First-principles data

Crystal  Symmetry  System  Functional  Remark  Formation energy from the elements [eV per atom]  observed
211 MAX phase Nb₂AlC  -  -  DFT-PBEsol  -  -0.59  -
C4 Hf2 Ti1 W1  C2/m  -  DFT-PBE  -  -0.73  -
Ag2 Cu2 In4 Ni5 Pd3  Cm  -  SevenNet-0 (machine-learned potential)  -  -0.12  -
SnGeSi4O12  C222  -  optB86b-vdW  doubtful: it includes the strain energy of another functional's geometry  -2.43  -
lutetium niobate  I4₁/amd  -  MACE-MPA-0 (machine-learned potential)  -  -3.20  -
CsAgF3  I4/mcm  -  AM05  doubtful: it includes the strain energy of another functional's geometry  -1.82  -
tungsten disulphide  Pmn2₁  isolated sheet, 1-layer  rev-vdW-DF2  doubtful: it includes the strain energy of another functional's geometry  -0.74  -
Sn2SSe  P21/m  sheet, 1 layer  PET-OMAD-S (machine-learned potential)  doubtful: it includes the strain energy of another functional's geometry  -0.42  -
H4 K2 Na2 S3 Se1  Cm  -  DFT-PBE  -  -0.69  -
C1 Si7  R3  -  DFT (r2SCAN)  -  0.31  -
α-silicon nitride  -  -  DFT-PBEsol  -  -1.26  formation enthalpy = -828.7 kJ/mol, or -1.227 eV/atom (powder, 298.15 K, fluorine combustion calorimetry)
Ge3 Pd2 Pt2 Si1  Pm  -  DFT (LDA)  -  -0.52  -
CdI2-type hafnium disulphide  -  -  PBE+rVV10L  doubtful: it includes the strain energy of another functional's geometry  -1.64  -
Ba3Sc2S6  I4/mmm  -  DFT-PBEsol  -  -2.06  -
HfPt2SeS4Te  Cm  -  r2SCAN+D3(BJ)  -  -0.80  -
As2 Sb1 Y3  Immm  -  DFT-PBE  -  -1.41  -
Ge5 Si1 Ta3  C2  -  DFT-PBEsol  doubtful: it includes the strain energy of another functional's geometry  -0.30  -
Co1 Hf6 Ni3 Si6  Cm  -  DFT (LDA)  doubtful: it includes the strain energy of another functional's geometry  -0.94  -
YTaBr8  P2  -  PET-OMat-S+D3(BJ) (machine-learned potential)  -  -1.55  -
disodium tellurite  P-3  -  MS2  doubtful: it includes the strain energy of another functional's geometry  -1.59  Na2TeO3 (P21/c): formation enthalpy = -1003 kJ/mol
C1 Nb2 S1  Imm2  -  BLYP  doubtful: it includes the strain energy of another functional's geometry  -0.63  -
Cd1 Mg6 O10 Zn3  Pm  -  SevenNet-0 (machine-learned potential)  -  -2.12  -
ordered MoGe₀.₅Si₁.₅  Amm2  -  DFT-PBEsol  -  -0.49  -
Ge3 Si1 Sn2  P3m1  -  PET-OMat-S (machine-learned potential)  -  0.08  -
ordered Sr₀.₅Ca₀.₅Si₂  P2/c  -  DFT-PBE  doubtful: it includes the strain energy of another functional's geometry  -0.41  -
Ge1 Si1 Ti1  Fdd2  -  rev-vdW-DF2  doubtful: it includes the strain energy of another functional's geometry  -0.43  -
Al1 C2 V1  R3m  -  DFT (r2SCAN)  doubtful: it includes the strain energy of another functional's geometry  -0.02  -
copper monoselenide  P4/nmm  isolated sheet, 1-layer  PBE+D3(BJ)  -  0.12  -
Th3B2C3  P2/m  -  DFT-PBEsol  -  -0.44  -
Hf1 Si8 Ti2 Zr1  Cm  -  MACE-MPA-0 (machine-learned potential)  -  -0.58  -
Cs2 Hf1 S3  P2₁/m  -  DFT-PBEsol  -  -1.48  -
In1 Ni1 Zn1 Zr2  Cmmm  -  SCAN  doubtful: it includes the strain energy of another functional's geometry  -0.53  -